Sr3HfF10 (Pmmm) by SevenNet-0 (machine-learned potential) -> Voigt–Reuss–Hill shear modulus 30.83 GPa, modulus of elasticity (Hill average) 81.42 GPa
GdAgGe (P-62m), (0001)-plane biaxial strain: +1.6% by DFT (PBEsol) -> volume per atom 20.7 Å³/atom [observed: unstrained GdAgGe (P-62m): volume 20.92 Å³/atom (diffraction)]
cobalt (Co) (Fm-3m), spin polarization neglected by DFT (r2SCAN) -> density of states within about 0.4 eV of the Fermi energy 2.030 states/eV per atom, free-carrier plasma energy averaged over all directions 8.194 eV, direction-averaged ρλ 2.814 10⁻¹⁶ Ω m², energy difference ΔE relative to the calculation started from ferromagnetic (FM) order 495.8 meV per Co atom [observed: Co (P63/mmc): plasma energy 3.97 eV (Drude fit by eye to infrared optical constants), product of resistivity and mean free path 12.2 10⁻¹⁶ Ω m² (film, by Fuchs' model, Fuchs-Sondheimer fit of resistivity against thickness)]
Ag3Cu2NiSn2 (Amm2) by DFT (PBE) -> density of states within about 0.2 eV of the Fermi energy 0.411 states/eV per atom
TiMo3S8 (P-6m2), (0001)-plane biaxial strain: -2% by r2SCAN+rVV10 -> computed energy gap 0.00 eV
Cu3Ni (Pm-3m) by DFT (PBE) -> crystal density 8.885 g/cm3, nearest-neighbor distance averaged over all atoms 2.545 Å, unit-cell parameter a 3.598 Å, average distance from the Cu site to its 12 nearest neighbors 2.545 Å
SnSi9 (R3m) by DFT (PBEsol) -> heat of formation 0.07 eV atom⁻¹
Co3RuSi4 (R3) by DFT (PBEsol) -> volume per atom 11.2 Å³/atom